Relaxed structures from a DFT study of Sr on Si's site in Si2ON2 (Cmc21)

They can include metastable forms and reference structures, such as a clean host or a free molecule. Learned potentials proposed many of the starting structures, and made any amorphous part.

A periodic cell (N32O16Si31Sr, charge +2), relaxed in r2SCAN with forces of up to 0.56 eV/Å left:
80
Lattice="8.8846 -5.5009 0 -8.8846 -5.5009 0 0 -5.5009 -9.712" pbc="T T T"
Si -2.778 -12.996 -9.684
Si 1.472 -9.99 -9.671
O 4.35 -12.568 -9.602
Si 7.303 -10.4 -9.561
O -0.094 -9.716 -9.632
O -4.341 -12.618 -9.495
O -0.065 -15.809 -9.07
N -1.831 -11.746 -8.964
N 1.908 -11.558 -9.011
N 2.398 -8.735 -8.954
N -2.426 -14.494 -8.935
N 6.717 -11.816 -8.852
N -5.996 -10.217 -8.863
N -2.648 -9.033 -8.937
N -6.513 -11.348 -8.754
Si -1.499 -11.88 -7.267
Si 1.653 -11.821 -7.307
Si 6.047 -9.109 -7.265
Si 2.866 -8.992 -7.291
Si -6 -9.262 -7.202
Si -2.882 -9.176 -7.233
Si -1.647 -6.422 -7.24
Si 1.452 -6.271 -7.195
O 0.089 -12.21 -7.105
O 4.439 -9.328 -7.132
O -0.054 -6.801 -7.105
O -4.444 -9.565 -6.913
N 2.571 -13.134 -6.65
N 1.987 -10.296 -6.579
N -2.421 -13.115 -6.509
N -1.891 -10.381 -6.518
N 6.898 -10.396 -6.491
N -2.522 -7.677 -6.473
N 2.499 -7.48 -6.548
N 1.758 -4.77 -6.451
Si 1.628 -10.153 -4.883
Si -6.014 -7.448 -4.902
Si 2.921 -7.372 -4.887
Si -1.505 -10.221 -4.839
Si -2.874 -7.516 -4.813
Si 6.038 -7.42 -4.847
Si -1.649 -4.705 -4.825
Si 1.47 -4.617 -4.796
O 0.053 -9.826 -4.641
O -4.447 -7.208 -4.58
O 4.477 -6.986 -4.648
O -0.089 -4.355 -4.471
N 1.951 -11.701 -4.192
N 2.576 -8.89 -4.179
N 1.928 -6.144 -4.153
N -1.884 -11.723 -4.071
N -2.439 -9.004 -4.052
N 6.298 -8.962 -4.102
N -6.416 -8.933 -4.064
N -1.982 -6.234 -4.085
Si 2.842 -9.113 -2.476
Si 1.548 -6.28 -2.548
Si -7.328 -6.242 -2.475
Si -2.749 -9.165 -2.379
Si 7.381 -6.413 -2.398
Si -1.631 -6.315 -2.433
Si -2.934 -3.59 -2.432
Si 2.989 -3.509 -2.427
O -0.002 -6.488 -2.165
O 0.048 -1.312 -2.22
O -4.351 -9.379 -2.131
O 4.394 -9.354 -2.124
N 1.767 -10.206 -1.867
N 2.458 -7.505 -1.77
N -6.334 -7.5 -1.696
N -2.074 -4.869 -1.663
N -1.838 -10.398 -1.589
N -2.308 -7.667 -1.62
N 6.392 -7.618 -1.649
N 2.229 -4.93 -1.538
Sr 0.374 -8.484 -0.595
Si 3.017 -6.508 -0.518
Si -5.904 -7.324 -0.066
Si -1.664 -4.698 -0.013
Si -2.95 -2.02 -0.001

A periodic cell (N32O16Si31Sr, charge -1, atomic moments summing to 0.7 μB), relaxed in r2SCAN with forces of up to 0.23 eV/Å left:
80
Lattice="8.8846 -5.5009 0 -8.8846 -5.5009 0 0 -5.5009 -9.712" pbc="T T T"
Si -2.91 -12.974 -9.672
Si -1.569 -10.242 -9.679
Si -2.86 -7.53 -9.695
O 4.526 -12.44 -9.625
O -4.441 -12.474 -9.521
Si 7.178 -10.316 -9.487
O 0.003 -9.863 -9.476
N 2.64 -14.329 -8.994
N 1.963 -11.663 -9.017
N 2.542 -8.911 -9.006
N 1.749 -6.426 -8.997
N -1.886 -11.783 -8.936
N -2.554 -9.048 -8.927
N 6.14 -9.019 -8.931
N -2.016 -6.354 -8.851
O -0.313 -15.493 -8.808
Si -5.986 -9.045 -7.387
Si -1.524 -11.9 -7.252
Si 1.628 -11.82 -7.318
Si 2.831 -9.019 -7.3
Si 1.491 -6.254 -7.329
Si -2.88 -9.16 -7.231
Si 5.948 -9.122 -7.221
Si -1.585 -6.393 -7.212
O 0.057 -12.197 -7.071
O -4.441 -9.456 -6.959
O 4.376 -9.353 -6.923
O -0.026 -6.654 -6.874
N 2.581 -13.027 -6.563
N -6.944 -10.263 -6.6
N 1.907 -10.281 -6.582
N 2.481 -7.501 -6.58
N -2.433 -13.136 -6.488
N -1.926 -10.399 -6.491
N 6.811 -10.406 -6.468
N -2.461 -7.676 -6.457
Si 1.62 -10.169 -4.876
Si -5.978 -7.426 -4.896
Si 2.907 -7.394 -4.926
Si 1.593 -4.652 -4.932
Si -1.525 -10.223 -4.821
Si -2.838 -7.495 -4.801
Si 6.057 -7.447 -4.819
Si -1.573 -4.717 -4.845
O 4.487 -7.076 -4.654
O 0.005 -4.381 -4.654
O 0.037 -9.855 -4.607
O -4.401 -7.155 -4.562
N 1.969 -11.702 -4.182
N 2.573 -8.905 -4.184
N 1.994 -6.149 -4.154
N 6.422 -8.965 -4.072
N -6.361 -8.937 -4.146
N -1.92 -6.231 -4.063
N -1.913 -11.714 -4.034
N -2.432 -8.991 -4.027
Si 2.907 -9.101 -2.483
Si -7.263 -6.264 -2.471
Si 1.667 -6.275 -2.489
Si 2.915 -3.545 -2.477
Si -2.81 -9.165 -2.359
Si -1.542 -6.368 -2.408
Si 7.396 -6.391 -2.363
Si -2.828 -3.622 -2.409
O -4.402 -9.43 -2.179
O 4.483 -9.394 -2.189
O -8.812 -6.743 -2.233
O 0.07 -6.652 -2.199
N 1.877 -10.248 -1.877
N -6.298 -7.527 -1.761
N 2.564 -7.528 -1.733
N 1.959 -4.769 -1.715
N -2.375 -7.657 -1.603
N 6.493 -7.657 -1.628
N -1.942 -4.89 -1.64
N -1.868 -10.383 -1.545
Sr 0.462 -8.656 -0.673
Si 2.884 -1.877 -0.082
Si 2.991 -7.4 -0.018
Si 1.592 -4.646 -0.036

A periodic cell (N32O16Si31Sr, charge +1, atomic moments summing to 2.2 μB), relaxed in r2SCAN with forces of up to 0.44 eV/Å left:
80
Lattice="8.8846 -5.5009 0 -8.8846 -5.5009 0 0 -5.5009 -9.712" pbc="T T T"
Si -2.798 -13.019 -9.706
Si 2.837 -7.599 -9.695
O -4.422 -12.845 -9.463
O 4.368 -12.622 -9.533
O -0.053 -9.81 -9.504
O 0.224 -15.551 -9.441
N 6.899 -11.662 -8.959
N -2.077 -11.624 -8.958
N -2.579 -8.909 -8.974
N -2.302 -14.44 -8.93
N 2.545 -14.344 -8.894
N -6.706 -11.766 -8.869
N 1.831 -11.692 -8.934
N 2.452 -9.041 -8.919
Si -1.649 -11.795 -7.278
Si 2.865 -9.104 -7.255
Si 6.046 -9.082 -7.294
Si -2.921 -9.029 -7.271
Si -1.6 -6.315 -7.295
Si 1.527 -6.317 -7.304
Si 1.508 -11.812 -7.25
O -4.524 -9.411 -7.171
Si -6.148 -9.049 -7.215
O 4.459 -9.404 -7.112
O -0.036 -6.701 -7.101
O -0.077 -12.093 -7.045
N 2.403 -13.054 -6.463
N -2.553 -13.049 -6.539
N -7.018 -10.32 -6.5
N -2.025 -10.286 -6.527
N 1.944 -10.332 -6.489
N 6.943 -10.315 -6.513
N 2.472 -7.571 -6.536
N -2.562 -7.535 -6.523
Si -1.613 -10.15 -4.855
Si 2.825 -7.397 -4.866
Si 5.965 -7.388 -4.867
Si 1.536 -10.178 -4.83
Si -6.065 -7.417 -4.806
Si -2.918 -7.402 -4.841
Si -1.61 -4.652 -4.846
Si 1.511 -4.664 -4.83
O -0.039 -9.844 -4.627
O -4.49 -7.09 -4.591
O 4.395 -7.058 -4.607
O -0.049 -4.318 -4.547
N -1.98 -11.662 -4.105
N -6.406 -8.948 -4.085
N -2.531 -8.912 -4.096
N 2.447 -8.906 -4.122
N 6.334 -8.905 -4.118
N -2.006 -6.154 -4.092
N 1.875 -6.183 -4.101
N 1.907 -11.68 -4.047
Si 2.761 -9.015 -2.455
Si -2.912 -3.503 -2.461
Si -2.87 -9.094 -2.417
Si -7.353 -6.355 -2.365
Si -1.652 -6.299 -2.428
Si 1.49 -6.304 -2.438
Si 7.305 -6.297 -2.435
Si 2.866 -3.616 -2.423
O -0.032 -12.191 -2.166
O -4.444 -9.435 -2.17
O 4.376 -9.279 -2.183
O -0.084 -6.552 -2.15
N 2.093 -10.389 -1.708
N -1.888 -10.288 -1.666
N -2.526 -7.565 -1.673
N 2.361 -7.558 -1.666
N 6.359 -7.527 -1.683
N -2.1 -4.802 -1.652
N 1.919 -4.83 -1.662
N -6.409 -7.616 -1.647
Si 2.759 -7.37 -0.011
Sr -4.683 -4.942 -0.017
Si 1.509 -4.702 -0.002
Si 7.518 -4.699 0.001
Si -1.605 -4.631 -0.011
Si -2.912 -1.855 -0.019

A periodic cell (N32O16Si31Sr, charge -1, net moment 1 μB), relaxed in HSE06 with forces of up to 0.12 eV/Å left:
80
Lattice="8.8846 -5.5009 0 -8.8846 -5.5009 0 0 -5.5009 -9.712" pbc="T T T"
Si -2.909 -12.969 -9.675
Si -1.566 -10.239 -9.679
Si -2.862 -7.527 -9.696
O 4.521 -12.457 -9.628
O -4.442 -12.477 -9.533
Si 7.165 -10.303 -9.49
O 0.005 -9.871 -9.48
N 2.619 -14.333 -8.992
N 1.962 -11.669 -9.013
N 2.538 -8.913 -9.001
N 1.759 -6.431 -8.988
N -1.891 -11.778 -8.936
N -2.544 -9.04 -8.926
N 6.13 -9.008 -8.931
O -0.329 -15.487 -8.834
N -2.034 -6.339 -8.849
Si -5.995 -9.048 -7.39
Si -1.525 -11.892 -7.254
Si 1.626 -11.825 -7.316
Si 2.828 -9.019 -7.295
Si 1.505 -6.268 -7.315
Si -2.883 -9.153 -7.233
Si 5.945 -9.113 -7.222
Si -1.583 -6.384 -7.216
O 0.053 -12.19 -7.073
O -4.444 -9.446 -6.97
O 4.376 -9.347 -6.926
O -0.022 -6.654 -6.895
N 2.568 -13.039 -6.557
N -6.941 -10.276 -6.593
N 1.913 -10.287 -6.579
N 2.476 -7.509 -6.56
N -2.433 -13.13 -6.488
N -1.931 -10.393 -6.492
N 6.815 -10.397 -6.471
N -2.458 -7.668 -6.461
Si 1.623 -10.171 -4.874
Si -5.981 -7.429 -4.894
Si 2.913 -7.402 -4.913
Si 1.596 -4.657 -4.925
Si -1.524 -10.217 -4.823
Si -2.84 -7.491 -4.806
Si 6.059 -7.441 -4.82
Si -1.57 -4.712 -4.847
O 0.009 -4.39 -4.656
O 0.04 -9.858 -4.611
O -4.404 -7.16 -4.568
O 4.49 -7.077 -4.65
N 1.971 -11.703 -4.179
N 2.577 -8.91 -4.181
N 6.432 -8.957 -4.072
N -6.366 -8.938 -4.141
N -1.924 -6.225 -4.064
N 1.999 -6.152 -4.144
N -1.913 -11.706 -4.036
N -2.429 -8.984 -4.028
Si 2.916 -9.108 -2.483
Si -7.259 -6.262 -2.47
Si 1.669 -6.28 -2.48
Si 2.911 -3.548 -2.474
Si -2.814 -9.16 -2.363
Si -1.541 -6.365 -2.409
Si 7.397 -6.382 -2.365
Si -2.821 -3.617 -2.409
O -4.404 -9.42 -2.183
O 4.494 -9.388 -2.195
O -8.813 -6.728 -2.233
O 0.068 -6.655 -2.199
N 1.897 -10.253 -1.886
N -6.302 -7.534 -1.749
N 2.553 -7.54 -1.725
N 1.964 -4.774 -1.707
N -2.373 -7.656 -1.604
N 6.5 -7.651 -1.628
N -1.94 -4.889 -1.639
N -1.877 -10.378 -1.548
Sr 0.479 -8.7 -0.7
Si 2.89 -1.891 -0.076
Si 2.986 -7.41 -0.013
Si 1.593 -4.653 -0.028

A periodic cell (N32O16Si31Sr, net moment 2 μB), relaxed in HSE06 with forces of up to 0.13 eV/Å left:
80
Lattice="8.8846 -5.5009 0 -8.8846 -5.5009 0 0 -5.5009 -9.712" pbc="T T T"
Si -2.916 -12.954 -9.673
Si -1.549 -10.239 -9.679
Si -2.829 -7.523 -9.695
O 4.512 -12.563 -9.601
O -4.448 -12.454 -9.538
Si 7.157 -10.27 -9.484
O 0.022 -9.88 -9.467
N 2.47 -14.283 -8.955
N 1.965 -11.685 -9.004
N 2.553 -8.928 -8.995
N 1.763 -6.432 -8.989
O -0.321 -15.41 -8.886
N -1.894 -11.768 -8.935
N -2.504 -9.027 -8.928
N 6.104 -8.994 -8.929
N -2.052 -6.306 -8.848
Si -1.534 -11.887 -7.253
Si 1.606 -11.825 -7.303
Si -6.001 -9.083 -7.31
Si 2.835 -9.032 -7.288
Si 1.493 -6.296 -7.315
Si -2.86 -9.145 -7.246
Si 5.936 -9.1 -7.219
Si -1.599 -6.371 -7.216
O 0.045 -12.19 -7.064
O -4.443 -9.467 -7.068
O 4.374 -9.358 -6.901
O -0.038 -6.654 -6.91
N 2.549 -13.059 -6.566
N -6.944 -10.304 -6.58
N 1.912 -10.298 -6.574
N 2.465 -7.526 -6.556
N -2.449 -13.114 -6.488
N -1.927 -10.382 -6.489
N 6.821 -10.38 -6.475
N -2.479 -7.656 -6.469
Si 1.619 -10.174 -4.872
Si -5.991 -7.432 -4.885
Si 2.919 -7.409 -4.913
Si 1.581 -4.671 -4.91
Si -1.522 -10.202 -4.82
Si -2.848 -7.48 -4.811
Si 6.061 -7.426 -4.817
Si -1.577 -4.701 -4.849
O 0.044 -9.841 -4.583
O -4.417 -7.16 -4.584
O 4.488 -7.073 -4.638
O 0.004 -4.394 -4.649
N 1.965 -11.703 -4.167
N 2.587 -8.923 -4.172
N -6.368 -8.947 -4.146
N 6.443 -8.938 -4.07
N -1.943 -6.211 -4.068
N 1.995 -6.166 -4.149
N -1.908 -11.691 -4.035
N -2.432 -8.968 -4.031
Si 2.967 -9.113 -2.494
Si 1.652 -6.277 -2.495
Si 2.912 -3.563 -2.477
Si -2.826 -9.146 -2.369
Si 7.403 -6.35 -2.363
Si -7.233 -6.275 -2.449
Si -1.554 -6.349 -2.416
Si -2.781 -3.592 -2.406
O 0.084 -12.16 -2.206
O -4.408 -9.43 -2.186
O 4.532 -9.346 -2.168
O 0.059 -6.649 -2.218
N 2.01 -10.282 -1.829
N -6.311 -7.562 -1.742
N 2.537 -7.549 -1.738
N 1.974 -4.793 -1.702
N -2.374 -7.644 -1.605
N 6.526 -7.626 -1.624
N -1.916 -4.872 -1.639
N -1.879 -10.349 -1.549
Sr 0.391 -8.773 -0.922
Si 2.966 -7.356 -0.068
Si 2.895 -1.901 -0.071
Si 1.598 -4.652 -0.029

A periodic cell (N32O16Si31Sr, net moment 2 μB), relaxed in DD-RSH-CAM with forces of up to 0.15 eV/Å left:
80
Lattice="8.8846 -5.5009 0 -8.8846 -5.5009 0 0 -5.5009 -9.712" pbc="T T T"
Si -2.914 -12.952 -9.674
Si -1.545 -10.244 -9.679
Si -2.814 -7.525 -9.694
O 4.508 -12.68 -9.636
O -4.454 -12.512 -9.581
Si 7.118 -10.259 -9.495
O 0.029 -9.949 -9.493
O -0.343 -15.43 -8.969
N 2.002 -11.687 -8.981
N 2.527 -8.938 -8.979
N 1.815 -6.437 -8.951
N 2.443 -14.278 -8.921
N -1.933 -11.749 -8.921
N -2.456 -9.012 -8.916
N 6.118 -8.972 -8.91
N 6.771 -11.778 -8.833
Si -1.542 -11.87 -7.251
Si 1.605 -11.817 -7.293
Si -5.998 -9.07 -7.29
Si 2.833 -9.03 -7.28
Si 1.498 -6.298 -7.292
Si -2.844 -9.126 -7.245
Si 5.937 -9.08 -7.211
Si -1.61 -6.35 -7.219
O 0.038 -12.125 -7.094
O -4.431 -9.398 -7.109
O -0.046 -6.596 -6.956
O 4.376 -9.297 -6.921
N -6.909 -10.315 -6.559
N 1.947 -10.31 -6.554
N -2.425 -13.108 -6.476
N 2.51 -13.069 -6.54
N -1.95 -10.377 -6.475
N 6.81 -10.368 -6.469
N -2.454 -7.649 -6.457
N 2.431 -7.543 -6.53
Si 1.622 -10.185 -4.864
Si -5.998 -7.445 -4.871
Si 2.914 -7.42 -4.901
Si 1.587 -4.686 -4.896
Si -1.526 -10.208 -4.815
Si -2.845 -7.479 -4.808
Si 6.062 -7.43 -4.815
Si -1.573 -4.704 -4.848
O 4.486 -7.131 -4.665
O 0.01 -4.457 -4.672
O 0.044 -9.897 -4.606
O -4.419 -7.222 -4.617
N 1.991 -11.703 -4.158
N 2.562 -8.92 -4.163
N -6.397 -8.949 -4.127
N 6.487 -8.926 -4.064
N -1.968 -6.199 -4.058
N 2.019 -6.165 -4.126
N -1.938 -11.684 -4.027
N -2.408 -8.957 -4.025
Si 2.989 -9.112 -2.503
Si 1.649 -6.292 -2.481
Si 2.898 -3.565 -2.466
Si -2.836 -9.125 -2.374
Si -7.219 -6.264 -2.448
Si -1.554 -6.343 -2.414
Si 7.395 -6.332 -2.366
Si -2.758 -3.576 -2.409
O 0.082 -12.045 -2.23
O -4.415 -9.363 -2.216
O 4.556 -9.273 -2.214
O 0.055 -6.631 -2.232
N 2.093 -10.303 -1.827
N -6.366 -7.583 -1.724
N 2.513 -7.57 -1.72
N 2.001 -4.818 -1.686
N -1.933 -10.35 -1.551
N -2.362 -7.639 -1.599
N 6.568 -7.627 -1.611
N -1.931 -4.872 -1.634
Sr 0.386 -8.838 -1.011
Si 2.953 -7.376 -0.06
Si 2.891 -1.931 -0.068
Si 1.605 -4.674 -0.02

A periodic cell (N32O16Si31Sr, charge +1, net moment 3 μB), relaxed in DD-RSH-CAM with forces of up to 0.28 eV/Å left:
80
Lattice="8.8846 -5.5009 0 -8.8846 -5.5009 0 0 -5.5009 -9.712" pbc="T T T"
Si -2.926 -12.923 -9.662
Si 1.602 -10.242 -9.682
Si -2.803 -7.455 -9.673
O 4.5 -12.678 -9.634
O -4.492 -12.541 -9.606
Si -1.54 -10.21 -9.646
Si 7.156 -10.143 -9.564
O -0.259 -15.162 -9.406
O 0.038 -9.969 -9.438
N -6.146 -8.971 -8.956
N 1.894 -6.324 -8.964
N 1.989 -11.753 -8.946
N -1.989 -11.698 -8.901
N 6.837 -11.676 -8.867
N 2.531 -9.005 -8.936
N -2.417 -8.94 -8.895
N 6.126 -8.935 -8.89
Si 1.58 -11.878 -7.272
Si -5.952 -9.104 -7.257
Si 1.552 -6.322 -7.287
Si -1.56 -11.852 -7.245
Si -2.81 -9.081 -7.231
Si 2.84 -9.094 -7.243
Si 5.935 -9.063 -7.206
Si -1.588 -6.307 -7.239
O 0.01 -12.149 -7.066
O -4.382 -9.369 -7.024
O -0.014 -6.575 -7.05
O 4.386 -9.345 -6.883
N -2.473 -13.074 -6.472
N 2.485 -13.116 -6.507
N -6.86 -10.355 -6.533
N 1.936 -10.364 -6.513
N -1.909 -10.336 -6.472
N 6.87 -10.32 -6.482
N -2.434 -7.59 -6.46
N 2.428 -7.594 -6.506
Si -6.003 -7.479 -4.855
Si 2.904 -7.447 -4.881
Si 1.597 -4.717 -4.882
Si -1.544 -10.183 -4.811
Si 1.606 -10.222 -4.842
Si -2.857 -7.437 -4.816
Si 6.054 -7.425 -4.811
Si -1.558 -4.684 -4.846
O 0.026 -4.487 -4.663
O -4.436 -7.208 -4.604
O 4.471 -7.187 -4.607
O 0.039 -9.887 -4.505
N 1.954 -11.744 -4.107
N -6.427 -8.965 -4.094
N 2.536 -8.954 -4.105
N 6.53 -8.897 -4.051
N 2.02 -6.198 -4.099
N -1.959 -11.661 -4.034
N -2.419 -8.92 -4.023
N -1.997 -6.161 -4.048
Si 3.093 -9.047 -2.487
Si 1.626 -6.32 -2.456
Si -2.931 -9.073 -2.39
Si -7.268 -6.39 -2.426
Si -1.581 -6.31 -2.404
Si 7.313 -6.275 -2.366
Si 2.821 -3.615 -2.437
Si -2.686 -3.541 -2.391
O 0.026 -6.641 -2.263
O 0.034 -11.787 -2.182
O -4.491 -9.304 -2.206
O 4.624 -9.219 -2.189
N 2.263 -10.407 -1.937
Sr 0.164 -9.04 -1.788
N 2.457 -7.631 -1.682
N -2.083 -10.325 -1.588
N -6.513 -7.676 -1.642
N -2.404 -7.607 -1.607
N 6.607 -7.595 -1.588
N 1.979 -4.875 -1.644
N -1.893 -4.837 -1.611
Si 2.933 -7.447 -0.015
Si 2.865 -2.003 -0.006
